Crystal; Space group; Case; Functional; Remark; Result; expt.
Al2PAs; R-3m; +1% biaxial strain in the (0001) plane; PBE; -; "DOS near E_F (about ±0.2 eV) 0.357 states/eV per atom; mean Fermi velocity ⟨v_F⟩ 6.798 10⁵ m/s; strain energy 1.660 meV/atom; mean in-plane stress σ_∥ (positive = tensile) 1.445 GPa"; -
In2SeS; Pm, #6; uniaxial ε_[100] = -3%, ε_⊥ = 0; PBE+D3(BJ); -; theoretical band gap 0.72 eV; -
Ru3PtPdNi; Pmm2, #25; (001) biaxial strain, ε = -1%; rSCAN; -; DOS near E_F (about ±0.2 eV) 1.370 states/eV per atom; -
In4ScAlN6; P3m1, #156; under 15 GPa pressure; LDA; -; volume per atom 13.1 Å³/atom; -
BiNbO4; I-4m2; at 5 GPa; PBE; -; volume per atom 15.6 Å³/atom; BiNbO4 (P-1) at ambient pressure: volume = 13.55 Å³/atom (diffraction)
MgAu2SiS4; Pmn21; -; PBE; -; "mass density 5.099 g/cc; mean NN distance 2.244 Å; a 7.736 Å; unit-cell edge length b 7.505 Å; c-axis lattice parameter 6.446 Å; mean distance between the gold site and the 4 closest atoms 2.618 Å"; -
TaNbCo4; F-43m; -; r2SCAN; doubtful: it includes the strain energy of another functional's geometry; formation energy -0.10 eV/atom; -
SrCaTi2O6; I-42m, #121; (001) biaxial strain, ε = -1.2%; PBEsol; -; theoretical lowest direct band-gap energy E_dir 2.318 eV; -